Within HISS+SOC, NiHfSi<sub>2</sub> (No. 31) is found to have a volume of 14 A^3/atom. Within HSE06+D3, gamma-glycine (C<sub>2</sub>H<sub>5</sub>NO<sub>2</sub>) (at 2 GPa) is found to have a volume of 7 A^3/atom. In the lab, C2H5NO2 (P32) at ambient pressure shows a volume of 7.79 Å³/atom (173 K, diffraction). K<sub>2</sub>ReF<sub>6</sub> (potassium hexafluororhenate(IV)) (No. 164) was studied in DFT-PBEsol, where its formation energy from the elements equals -2.5 eV/atom. Within mBEEF, AgAuO<sub>2</sub> (No. 166) (on the lattice of ScAgO2) is found to have a computed E<sub>gap</sub> of 0.0 eV. Within DFT (r2SCAN), Ba2YZrO6 (C2/m) (at 20 GPa) is found to have a length of lattice vector a of 10.09 Å, a lattice constant b of 5.771 Å, a unit-cell parameter c of 5.933 Å, a theoretical density of 6.526 g cm⁻³, a mean distance to the closest neighbouring atom of 2.149 Å and a smallest first-neighbour distance of zirconium of 2.036 Å. Within SevenNet-l3i5 (machine-learned potential), Na2Ga2SeTe3 (Fmm2) (+2.4% biaxial strain in the (010) plane) is found to have an energy relative to the unstrained structure of 4.882 meV atom⁻¹ and a ⟨σ<sub>∥</sub>⟩ (tension positive) of 1.109 GPa. Within DFT (r2SCAN), Zn<sub>3</sub>Pb<sub>3</sub>S<sub>2</sub>Te<sub>4</sub> (No. 99) is found to have a volume of 28 A^3/atom. Within HSE06+D3, HP1-SiS2 (P21/c) (-3.6% uniaxial strain along [001]) is found to have a volume of 24 A^3/atom. Experimentally, unstrained SiS2 (I-42d) has a volume of 21.34 Å³/atom (diffraction).